When CsK4CuO2Se (P4/mmm) is calculated with DFT-HSE06, the calculated band gap is 2.6 eV. We ran DFT-PBEsol on IrCoGeSi (Pmn21) and found that its volume is 13 Å³/atom. We ran PET-MAD-S 1.6 (machine-learned potential) on SrCaNI (R3m) and found that its energy of formation is -1.4 eV/atom. We ran DFT-PBEsol on Na2AgI3 (Immm) and found that its bulk modulus is 23 GPa. When Li5GaO4 (P2/m) (constrained to the Li5InO4 lattice) is calculated with evGW0@r2SCAN, the calculated band gap is 5.8 eV. When Al2Ga2SbAs3 (Pmm2) is calculated with DFT-r2SCAN, the lowest optical phonon at the zone centre (negative if imaginary) is 60.18 cm⁻¹. We ran DFT-PBEsol on Pd3Cu (P4/mmm) and found that its volume is 14 Å³/atom. We ran DFT-PBEsol on Tl3SO4F (P-43m) (on the lattice of Cs3SO4F) (remark: without LO-TO splitting) and found that its top optical phonon is 966 cm-1. We ran vdW-DF-cx on Cu5NiSn2 (I4/mmm) (remark: doubtful: it includes the strain energy of another functional's geometry) and found that its energy of mixing from Ni3Sn and Cu3Sn in the Pm-3m structure is -0.391 meV/atom. We ran HSE12s on MgZnSi2Sb4 (I-4) and found that its calculated band gap is 1.1 eV. We ran optB88-vdW on HfZrV2Ge2 (I4mm) and found that its density of states within about 0.2 eV of the Fermi level is 0.549 states/eV per atom. We ran TM on SrYNO (P4/mmm) and found that its energy of formation is -2.2 eV/atom. When NiRhAl2 (R3m) is calculated with DFT-HSE06 (remark: without LO-TO splitting), the top optical phonon is 397 cm-1. When YAu2Si2 (I4/mmm) (constrained to the YCu2Si2 lattice) is calculated with DFT-HSE06, the lowest optical phonon at the zone centre (negative if imaginary) is 74.27 cm⁻¹. When HfNb2Si6 (C222) is calculated with DFT-PBEsol, the phonon-limited resistivity at 300 K is 16 μΩ cm. When Cs4Cu4Te3Se (Cm) (uniaxial [100] strain of -4.5%) is calculated with DFT-r2SCAN, the longest distance from Se to its first shell of neighbours is 2.270 Å and the mean transverse strain is 1.402 %. We ran PBEsol on HSE06 bands + spin-orbit coupling on Ga3P2As (P3m1) (ε_biax = +3% in the (0001) plane) and found that its electron mobility at 300 K (mean over directions) is 827.4 cm²/(V s), its electron mobility at 300 K (in the strained plane, on average) is 1175 cm²/(V s), its electron mobility at 300 K (normal to the strained plane) is 132.5 cm²/(V s), its hole mobility at 300 K (mean over directions) is 438.5 cm²/(V s), its hole mobility at 300 K (in the strained plane, on average) is 208.8 cm²/(V s) and its hole mobility at 300 K (normal to the strained plane) is 897.9 cm²/(V s). When Ca2Cu3Ga (Cm) is calculated with BEEF-vdW, the density of states within about 0.2 eV of the Fermi level is 0.568 states/eV per atom. We ran DFT-r2SCAN on ScGa3Al4N8 (P3m1) and found that its calculated smallest direct gap is 3.482 eV. We ran MS1 on MgCd3Se4 (R3m) and found that its volume is 29 Å³/atom. We ran HSE06+D3(BJ) on ZrTe2 (R-3m) (+2.4% uniaxial deformation along [11-20], cell otherwise fixed) (remark: without LO-TO splitting) and found that its top optical phonon is 229 cm-1. When hcp Cd (uniaxial [11-20] strain of -2.25%) is calculated with DFT-PBEsol, the calculated band gap is 0.0 eV. Experimentally, unstrained Cd (P63/mmc) has a band gap of 0 eV (a metal, no gap). When NiPtCuAl (Pmmm) (constrained to the AgPtCuAl lattice) is calculated with DFT-HSE06, the density of states within about 0.2 eV of the Fermi level is 0.294 states/eV per atom, the spin polarisation near the Fermi level is -4.39 % and the largest spin moment on one atom is 0.927 μB. When CsBeCl3 (C2/m) is calculated with DFT-PBEsol (remark: doubtful), the hole mass (harmonic mean over directions) is 4.167 m_e. When Ca3Sn2PbSe6 (C2/m) is calculated with GW (G0W0@r2SCAN), the calculated band gap is 0.2 eV. We ran BEEF-vdW on La2NiGa3 (Pmm2) and found that its density of states within about 0.2 eV of the Fermi level is 0.808 states/eV per atom. When Cd2OTe (I-42d) (ε_biax = -1.5% in the (001) plane) is calculated with DFT-r2SCAN, the lowest optical phonon at the zone centre (negative if imaginary) is 40.38 cm⁻¹. We ran DFT-PBEsol on Mg2Hf2AsP3 (Pm) and found that its volume is 19 Å³/atom. When Ba2NiSeO6 (Fm-3m) is calculated with DFT-PBEsol (remark: not the ground state), the volume is 12 Å³/atom. We ran DFT-PBEsol on vacancy-ordered double perovskite Rb2SnCl6 (+2% uniaxial deformation along [001], cell otherwise fixed) and found that its energy relative to the unstrained cell is 0.660 meV/atom and its uniaxial stress, positive in tension is 0.360 GPa. We ran DFT-HSE06 on Mg2Bi2O7 (C2/m) (constrained to the Mg2V2O7 lattice) and found that its calculated band gap is 2.2 eV. We ran r2SCAN+SOC on Mn2PtGe (P4/mmm) and found that its net moment is 2.0 μB/atom.